{"formula": "Ag2PO4", "sg": "I4/mmm, #139", "case": "Va_Ag⁰ center, 28-atom supercell, referenced to the pure elements", "xc": "DFT-r2SCAN", "formation energy [eV]": 1.10}
{"formula": "CuBaBSe3", "sg": "C2/m, #12", "case": "(100) slab, d_slab = 10.3 Å", "xc": "DFT-PBEsol", "remark": "doubtful: the cells may differ in a second way, such as a distortion that only some of them made, so their differences needn't come from the stated change", "ionization potential [eV]": 3.71}
{"formula": "Pb2SSe", "sg": "P4/nmm, #129", "xc": "DFT (LDA)", "theoretical smallest direct gap [eV]": 0.250, "lab value": "PbS0.5Se0.5 (alloy, Fm-3m): band gap 0.33 eV (300 K)"}
{"formula": "Ru5Ni", "sg": "R32", "case": "(10-10) surface, 8.0 Å film", "xc": "DFT-HSE06", "theoretical band gap [eV]": 0.00}
{"formula": "In4P3As", "case": "slab cut parallel to the (11-20) plane, ≈10-Å-thick layer, film plane {110} in the underlying cubic frame, outermost As exchanged for N", "xc": "DFT-PBEsol", "electron affinity [eV]": 4.32}
{"formula": "CePtZn", "sg": "Pnma", "xc": "PET-OMat-S (machine-learned potential)", "lowest optical phonon at the zone centre (negative if imaginary) [cm⁻¹]": 49.56}
{"formula": "BaRh2Zn2", "sg": "I4/mmm", "xc": "PET-OMat-S (machine-learned potential)", "remark": "doubtful: the cell is unstable against strain in DFT", "elastic constant C44 [GPa]": 2.81, "Poisson's ratio (Hill average)": 0.363}
{"formula": "Zn5Hg3Te8", "sg": "Cm, #8", "case": "Va_Hg⁰ center (site 2 of 2), 32-atom supercell, referenced to the pure elements", "xc": "PET-OMat-S+D3(BJ) (machine-learned potential)", "formation energy [eV]": 1.07}